DFT results

- CaTe (P63/mmc), ε = +1.5% along [1-100], all other strain components zero: r²SCAN E_strained − E_unstrained 1.470 meV atom⁻¹, uniaxial stress σ (positive in tension) 0.996 GPa
- Zn2Au2Pd (R-3m), (0001) biaxial strain, ε = -1%: GGA-PBEsol (remark: without LO-TO splitting) highest-frequency Γ mode without LO–TO splitting 197 cm⁻¹
- CrW3Si8 (C222): HSE (remark: doubtful: the cell and its end members may not have kept one structure) excess enthalpy over a mechanical mixture of Fddd CrSi2 and Fddd WSi2 14.18 meV atom⁻¹
- ZrSSe (P21/m): r2SCAN+D3(BJ) cell volume per atom 24.3 Å^3/atom
- ZrGaInZnN4 (Pm): GGA-PBEsol heat of formation -0.52 eV/atom
- AlIr2Mg2 (Immm): r2SCAN+SOC density of electronic states g(E) within roughly 0.2 eV on either side of the Fermi level 0.457 states/eV per atom
- cubic BiLi3 (Fm-3m): MVS computed energy gap 1.56 eV [experiment: band gap = 0.7 eV (thermal gap)]
- CaN2Cl2 (C2/m), (001) biaxial strain, ε = +0.8%: MACE-MPA-0+D3(BJ) (machine-learned potential) cell volume per atom 27.3 Å^3/atom
- Co4RhNb (F-43m): HSE (remark: doubtful: the run may have ended in a false, metastable or unconverged electronic or spin state; without LO-TO splitting) highest-frequency Γ mode without LO–TO splitting 374 cm⁻¹
- WVNbSi6 (Fmm2): r²SCAN electron-phonon mass enhancement parameter λ 0.235, average distance an electron travels between collisions at 300 K 11.90 nm
- C40 CrSi2 (P6222), -3% biaxial strain in the (0001) plane: PET-MAD-S 1.6 (machine-learned potential) cell volume per atom 11.2 Å^3/atom [experiment: unstrained CrSi2 (P6422): volume = 12.02 Å³/atom (diffraction)]
- CaSrNBr (R-3m): DFT-LDA modulus of rigidity (Hill average) 38.37 GPa, Hill-averaged Young's modulus 95.71 GPa, C11 121.4 GPa, C12 38.50 GPa, C13 34.00 GPa
- RuCoMn2Y2Ge4 (C222): r²SCAN density of electronic states g(E) within roughly 0.2 eV on either side of the Fermi level 0.487 states/eV per atom, spin polarization near the Fermi level -1.23 %, largest atomic spin magnetic moment 3.391 μ_B
- Bi4Rh4Se3S (R3): TASK hole effective mass m_h* harmonically averaged over directions 0.328 m0
- WNbSiP (Imm2): GGA-PBEsol Hill-averaged Poisson ratio 0.274, v_L (polycrystal) 6.332 km/s, polycrystalline shear wave velocity 3.535 km/s, Debye temperature from elastic constants 473.3 K
- AgScS2 (P-4m2): CAM-B3LYP cell volume per atom 24.8 Å^3/atom